Computed values

Experimentally, MnPd (P4/mmm) has a volume of 14.84 Å³/atom (diffraction). PET-OMat-S (machine-learned potential) predicts that MnPd (space group P3̄m1) has a volume of 13.0 Å³/atom.
SCAN predicts that HfSnS2Se2 (space group Pm) (remark: doubtful: it includes the strain energy of another functional's geometry) has an energy of formation of -0.96 eV/atom.
PET-OMat-S (machine-learned potential) predicts that Ge₃Si₃C₂ (space group P3m1) has an energy of formation of 0.44 eV/atom.
DFT (PBE) predicts that FeSr₂P₃ (space group P2₁/c) has a volume of 22.4 Å³/atom.